First-principles data

GGA-PBEsol run on SrCaPd2Al4Si2 (C2), +2.4% biaxial strain in the (100) plane finished: atomic volume = 19.2 Å³/atom
r²SCAN run on Lu₃HfN₄ (Cmmm) finished: atomic volume = 12.8 Å³/atom
GGA-PBEsol run on Ti₇Pb (I4/mmm) finished: atomic volume = 17.4 Å³/atom
HSE run on Mg₂InN (R3̄m) finished: atomic volume = 17.1 Å³/atom
MACE-MPA-0 (machine-learned potential) run on RhPtCuAl₆ (P4mm) finished: atomic volume = 17.0 Å³/atom
GGA-PBEsol run on Fe₄Al₃Ge (P4/mmm) finished: atomic volume = 11.5 Å³/atom
HSE run on HfZr₂SiC₄ (P3m1) finished: atomic volume = 14.7 Å³/atom
r²SCAN run on Ni₂AgCu₂Al₅ (C2/m), (010)-plane biaxial strain: +2.4% finished: atomic volume = 14.4 Å³/atom
PET-MAD-S 1.6 (machine-learned potential) run on LiGeP (P6₃mc) finished: atomic volume = 18.4 Å³/atom
r²SCAN run on Sn₄Ge₂Se₃Te₃ (P2/m), under 2 GPa finished: atomic volume = 26.8 Å³/atom
r²SCAN run on ZnAsP (P3m1) finished: atomic volume = 17.4 Å³/atom
CHGNet 0.3.0 (machine-learned potential) run on Ca₃WO₆ (tricalcium tungstate) (P2₁/c), -1.2% uniaxial strain parallel to [100] finished: atomic volume = 13.3 Å³/atom [experiment: unstrained Ca3WO6 (P21/c): volume 12.91 Å³/atom (diffraction)]
SCAN+rVV10 run on PbSi₄O₉ (C2) finished: atomic volume = 11.0 Å³/atom
GGA-PBEsol run on Cu₂HfTe₃ (C2/m), -2.4% uniaxial strain parallel to [100] finished: atomic volume = 23.5 Å³/atom [experiment: unstrained Cu2HfTe3 (C2/m): volume 24.42 Å³/atom (diffraction)]
r2SCAN+D3(BJ) run on C₈H₁₀N₁₄O₄ (P1̄), (001)-plane biaxial strain: +2% finished: atomic volume = 9.9 Å³/atom [experiment: unstrained C8H10N14O4 (P-1): volume 9.96 Å³/atom (150 K, diffraction)]
GGA-PBEsol run on SrCaMoO₅ (P1) finished: atomic volume = 15.9 Å³/atom
SevenNet-0 (machine-learned potential) run on CdGa₄Sb₄Se (Cm) finished: atomic volume = 30.0 Å³/atom
SevenNet-0 (machine-learned potential) run on MgTiO₃ (magnesium titanate) (Cmcm) finished: atomic volume = 9.9 Å³/atom [experiment: MgTiO3 (R-3): volume 10.25 Å³/atom (diffraction)]
GFN1-xTB (tight binding) run on Ge₁₀SiC (Cm), under 1 GPa finished: atomic volume = 21.8 Å³/atom
r2SCAN+rVV10 run on A15 V₃Co, (110)-plane biaxial strain: -2% finished: atomic volume = 11.9 Å³/atom
r2SCAN+D3(BJ) run on CuSbSeTe (R3̄m) finished: atomic volume = 25.3 Å³/atom
r²SCAN run on Tl2AsBi (I-42d) finished: atomic volume = 35.6 Å³/atom
vdW-DF-cx run on litharge (lead(II) oxide) finished: atomic volume = 20.4 Å³/atom [experiment: volume 19.64 Å³/atom (2 K, diffraction)]
PET-MAD-S 1.6 (machine-learned potential) run on Ca₂AgBiTe₄ (P2/m) finished: atomic volume = 31.5 Å³/atom